First-principles data

B₅H₉ (space group I4mm, no. 107) / r2SCAN+D3(BJ) / mean atomic volume 8.9 Å³/atom [observed: volume 9.85 Å³/atom (diffraction)]